Computed values

Calculations on BiSb₃S₄Br₄ (P1) with HSE06+D3(BJ) (remark: doubtful) yield a hole mass (harmonic mean over directions) of 0.874 m_e. Calculations on BaCa₂S₃ (Immm) with DFT (PBEsol) yield a hole mass (harmonic mean over directions) of 0.691 m_e. Calculations on CsRb2As (Fm-3m) with SCAN+rVV10 yield a hole mass (harmonic mean over directions) of 0.870 m_e. Calculations on Hf2ZrS4Se2 (P3m1) with DFT-LDA (remark: doubtful: the gap is so narrow that the bands may be inverted) yield a hole mass (harmonic mean over directions) of 0.270 m_e. With AK13, we obtain for In₄Ga₃AlSb₈ (P-4m2) a hole mass (harmonic mean over directions) of 0.090 m_e. With DFT (PBEsol), we obtain for AgCuAl₂Se₄ (I-42m) a hole mass (harmonic mean over directions) of 0.252 m_e, a shear modulus (Hill average) of 22.17 GPa, a Young's modulus (Hill average) of 60.00 GPa, an elastic constant C11 of 86.70 GPa and an elastic constant C12 of 60.70 GPa. Calculations on BaSr₅Si₂O₁₀ (Fmm2) with optB88-vdW (remark: doubtful) yield a hole mass (harmonic mean over directions) of 1.276 m_e. Calculations on Hg₄BeS₄Se (R3m) with DFT (r2SCAN) (remark: doubtful: the gap is so narrow that the bands may be inverted) yield a hole mass (harmonic mean over directions) of 0.094 m_e. Calculations on AsSe3S2F (P1) with DFT-LDA yield a hole mass (harmonic mean over directions) of 0.692 m_e. With DFT (r2SCAN), we obtain for Pb5GeSe6 (C2/m) (remark: doubtful) a hole mass (harmonic mean over directions) of 0.125 m_e. With DFT (PBEsol), we obtain for CsLiTeBrCl₅ (P1) (remark: doubtful) a hole mass (harmonic mean over directions) of 8.364 m_e. Calculations on LiCuZnSnS₂Se₂ (P1) with optB88-vdW yield a hole mass (harmonic mean over directions) of 0.394 m_e. Calculations on MgCd₂HgTe₄ (I-42m) with HLE17 yield a hole mass (harmonic mean over directions) of 0.296 m_e. Calculations on ScWN₃ (Pmc2₁) with DFT (PBEsol) yield a hole mass (harmonic mean over directions) of 0.837 m_e, a shear modulus (Hill average) of 70.71 GPa, a Young's modulus (Hill average) of 188.4 GPa, a Poisson's ratio (Hill average) of 0.332 and a longitudinal speed of sound in a polycrystal of 6.039 km/s. With r2SCAN+D4, we obtain for CuInSe₂ (I-42m) a hole mass (harmonic mean over directions) of 2.332 m_e. Experiment gives CuInSe2 (chalcopyrite, I-42d) a hole mass of 0.73 m_e. Calculations on YTeH (P-6m2) with r2SCAN+rVV10 yield a hole mass (harmonic mean over directions) of 0.212 m_e.